First-principles data

Q: What does r²SCAN+rVV10 give for MgCuO₂ (space group P4/mmm)?
A: The volumetric mass density is 5.03 g/cm^3 and the E_coh is 4.51 eV per atom.

Task: estimate the r²SCAN+U result for Fe₂P₂O₇ (space group P2₁/c).
Answer: volume 11.1 Å^3/atom
Measurements on it find a volume of 10.37 Å³/atom (296 K, diffraction).

Task: estimate the DFT-LDA result for InKO₂ (space group I-42d) (compare: structure).
Answer: V_LDA 16.76 Å^3/atom and LDA-calculated formation enthalpy ΔH_f at 0 K -1.750 eV per atom

Task: estimate the r2SCAN meta-GGA result for ScW2O6 (space group P42/mnm).
Answer: volume 11.3 Å^3/atom

Task: estimate the r²SCAN+rVV10 result for Nb₂LiKO₆ (space group P-3).
Answer: formation energy per atom -2.75 eV per atom

Task: estimate the r²SCAN+rVV10 result for Nb2VS4 (space group Cc).
Answer: formation energy per atom -1.34 eV per atom

Task: estimate the rev-vdW-DF2 result for TaScC (space group P3m1).
Answer: magnetic moment 0.00 μB/atom

Task: estimate the r²SCAN+U result for Ru₂MnO₄ (space group I4₁md) (remark: the magnetic order is undecided).
Answer: magnetic moment 0.00 μB/atom

Task: estimate the r²SCAN+U result for Li2Ni3TiO6 (space group Fmmm).
Answer: maximum on-site magnetic moment 1.65 Bohr magnetons, J_s 0.00 T and energetic preference for ferromagnetism over the lowest-lying alternative ordering -116 meV per magnetic atom

Task: estimate the G0W0 with the Bethe-Salpeter equation (from r²SCAN) result for LiClO₄·H₂O (space group C2/c).
Answer: calculated optical band gap (G0W0-BSE) 8.15 eV, lowest direct exciton energy (G0W0+BSE) 8.17 eV and calculated exciton binding energy E_b accounted for in the optical band gap 2.02 eV

Q: What does r²SCAN+U give for NaCa2Fe2O5 (space group C2)?
A: The volume is 11.7 Å^3/atom.

Task: estimate the r2SCAN meta-GGA result for Tl3Mn4F13 (space group I4/mmm).
Answer: volume 13.9 Å^3/atom

Q: What does r²SCAN+rVV10 give for Ag3InCl6 (space group P-31c)?
A: The formation energy per atom is -0.98 eV per atom.

Q: What does r²SCAN+rVV10 give for GaRbBr₄ (space group I4₁/a)?
A: The volumetric mass density is 3.77 g/cm^3, the energy relative to competing phases is 26 meV per atom and the E_coh is 2.98 eV per atom.

Task: estimate the DD-RSH-CAM with spin-orbit coupling result for MgPb₂F₆ (space group C2/c).
Answer: calculated lowest direct band-to-band transition energy minus band gap in DD-RSH-CAM 0.22 eV

Task: estimate the r²SCAN+rVV10 result for BaMnC₂O₆ (space group P6₃/m).
Answer: modulus of rigidity 12 GPa and elastic modulus 34 GPa

Task: estimate the r2SCAN meta-GGA result for AlZn₃Ta₂ (space group R-3m).
Answer: magnetic moment 0.00 μB/atom

Q: What does DFT (PBE) give for HgAu₂Pd₅ (space group I4/mmm)?
A: The occupied Au d-band center is -3.50 eV.

Q: What does r²SCAN+rVV10 give for galena (PbS) (space group Fm-3m)?
A: The volumetric mass density is 7.58 g/cm^3, the energy relative to competing phases is -355 meV per atom and the E_coh is 3.76 eV per atom.
When PbS (Fm-3m) is measured, the density is 7.596 g/cm³ (galena, calculated from lattice constants, X-ray cell) and the cohesive energy is 570 kJ/mol, or 2.95 eV per atom (heats of formation).

Q: What does DFT (PBE) give for Ni₆CrSb (space group Fm-3m)?
A: The volume is 12.2 Å^3/atom.

Q: What does r2SCAN meta-GGA give for Ag₇NiO₂ (space group R-3m)?
A: The maximum on-site magnetic moment is 0.74 Bohr magnetons, the J_s is 0.06 T, the magnitude of the spin polarisation P at the Fermi energy is 38 % and the energetic preference for ferromagnetism over the lowest-lying alternative ordering is 4 meV per magnetic atom.

Q: What does r2SCAN meta-GGA give for KNaTl2S4 (space group P4/mcc)?
A: The volumetric mass density is 5.02 g/cm^3, the energy relative to competing phases is 28 meV per atom and the E_coh is 2.95 eV per atom.

Task: estimate the r²SCAN+rVV10 result for OsGaSr₂O₆ (space group R-3m).
Answer: formation energy per atom -2.32 eV per atom

Task: estimate the r2SCAN meta-GGA result for Cr₂MnNiO₆ (space group R3).
Answer: calculated minimum direct energy gap 1.10 eV

Q: What does r2SCAN meta-GGA give for Pd₂Ni₅Lu₁₂ (space group Imm2)?
A: The formation energy per atom is -0.40 eV per atom.

Task: estimate the r2SCAN meta-GGA result for zircon-type PaGeO₄.
Answer: volume 14.0 Å^3/atom

Task: estimate the r2SCAN meta-GGA result for K₂VO₆As (space group Pmc2₁).
Answer: incompressibility 33 GPa

Task: estimate the r²SCAN+U result for TaFePb₂O₆ (space group P4/mmm).
Answer: maximum on-site magnetic moment 3.86 Bohr magnetons, J_s 0.00 T and energetic preference for ferromagnetism over the lowest-lying alternative ordering -267.6 meV per magnetic atom
In the lab, TaFePb2O6 (alloy, R3m) shows an ordered moment of 3.08 μB (for Fe, 10 K, neutron powder diffraction).

Task: estimate the r2SCAN meta-GGA result for grumiplucite (HgBi₂S₄).
Answer: volumetric mass density 6.75 g/cm^3, energy relative to competing phases -15 meV per atom and E_coh 2.80 eV per atom
Measurements on HgBi2S4 (C2/m) find a density of 7 g/cm³ (grumiplucite, calculated from X-ray cell).

Q: What does r²SCAN+rVV10 give for NaMg2TlBi2 (space group P4mm)?
A: The modulus of rigidity is 9 GPa and the elastic modulus is 25 GPa.

Q: What does r2SCAN meta-GGA give for FeK₂RbO₄ (space group Fmm2)?
A: The magnetic moment is 0.00 μB/atom.

Q: What does r2SCAN meta-GGA give for BeOsSi (space group Fdd2)?
A: The modulus of rigidity is 169.2 GPa and the elastic modulus is 416 GPa.